DFT results

* ordered In$_{0.5}$Al$_{0.5}$As$_{0.75}$P$_{0.25}$ [R3m]: MS1 average volume per atom 25 Å³/atom
* ordered Ge$_{0.75}$Si$_{0.25}$O$_{2}$ [Cmmm]: PBEsol average volume per atom 9 Å³/atom
* SeTe$_{2}$ [P1]: rVV10 average volume per atom 33 Å³/atom
* LuGe$_{2}$TaO$_{8}$ [I$\bar{4}$]: PET-MAD-S 1.6 (machine-learned potential) average volume per atom 10 Å³/atom
* CrSb$_{2}$ (chromium diantimonide) [I4/mcm]: r2SCAN average volume per atom 22 Å³/atom; vs experimental value: CrSb2 (Pnnm): volume 22.59 Å³/atom (diffraction)
* Al$_{3}$NP$_{2}$ [P3m1]: PET-OMat-S+D3(BJ) (machine-learned potential) average volume per atom 17 Å³/atom
* δ-Pd2Al3 [P-3m1], at 1.5 GPa: TM average volume per atom 16 Å³/atom
* B2 PdLi: r2SCAN average volume per atom 13 Å³/atom; vs experimental value: volume 13.31 Å³/atom (diffraction)
* K$_{2}$AcSbSe$_{4}$ [P2/m]: r2SCAN average volume per atom 32 Å³/atom
* GeBi$_{2}$Se$_{4}$ [R$\bar{3}$m], under 1 GPa pressure: r2SCAN+rVV10 average volume per atom 26 Å³/atom
* InSe (indium monoselenide) [I4/mcm]: PBEsol average volume per atom 26 Å³/atom
* AgC2SeSO6F6 [P1]: HSE06+D3(BJ) average volume per atom 15 Å³/atom
* Cr-Co compound CrCo$_{3}$ [Pm$\bar{3}$m]: LAK average volume per atom 11 Å³/atom
* RhNiAs (rhodium nickel arsenide) [F$\bar{4}$3m]: PBEsol average volume per atom 14 Å³/atom; vs experimental value: RhNiAs (P4/nmm): volume 13.05 Å³/atom (diffraction)
* LiRhF$_{4}$ (lithium rhodium fluoride) [Cmmm]: HSE06 average volume per atom 12 Å³/atom
* Fe-Ga-Zn compound Fe$_{3}$GaZn$_{2}$ [P6/mmm]: r2SCAN (remark: not the ground state) average volume per atom 15 Å³/atom
* Pd-Ga-Al compound PdGaAl [F$\bar{4}$3m]: HSE06 average volume per atom 17 Å³/atom
* GaAl$_{2}$B$_{2}$Sb$_{5}$ [R3m]: vdW-DF2 average volume per atom 27 Å³/atom
* In$_{4}$Ga$_{2}$P$_{5}$As [P3m1]: PET-OMat-S (machine-learned potential) average volume per atom 25 Å³/atom
* Ti3ZnC [P63/mmc]: LDA average volume per atom 13 Å³/atom
* Rh-Mg-In compound Rh$_{3}$Mg$_{2}$In [P4/mmm]: r2SCAN average volume per atom 15 Å³/atom
* CN [Pnnm], (010) plane strained biaxially by +1%: PET-OMAD-S (machine-learned potential) average volume per atom 6 Å³/atom
* BaTiP$_{2}$O$_{8}$ [P$\bar{3}$m1]: SOGGA11 average volume per atom 16 Å³/atom
* Cs$_{2}$NiO$_{2}$ (cesium nickel oxide) [I4/mmm]: BEEF-vdW average volume per atom 28 Å³/atom
* ordered HgTe$_{0.5}$Se$_{0.5}$ [P$\bar{4}$m2]: Stillinger-Weber (force field) average volume per atom 31 Å³/atom
* CdHgS2 [R3m], at 1.5 GPa: r2SCAN+D3(BJ)-ATM average volume per atom 25 Å³/atom
* CuAgAl$_{2}$C$_{2}$O$_{2}$Cl$_{8}$ [P1]: PET-OMat-S+D3(BJ) (machine-learned potential) average volume per atom 24 Å³/atom
* In2Al2GaSb4As [Imm2]: PBEsol average volume per atom 30 Å³/atom
* Ta2MoCO2 [Pm]: r2SCAN+D3(BJ) average volume per atom 12 Å³/atom
* RbKAuAs (rubidium potassium gold arsenide) [Amm2]: MACE-MPA-0 (machine-learned potential) average volume per atom 32 Å³/atom
* Fe$_{4}$ZrSi$_{3}$ (iron zirconium silicide) [P4/mmm]: HISS average volume per atom 11 Å³/atom
* Cu$_{2}$HgSnSTe$_{3}$ [Cm]: HSE06 average volume per atom 28 Å³/atom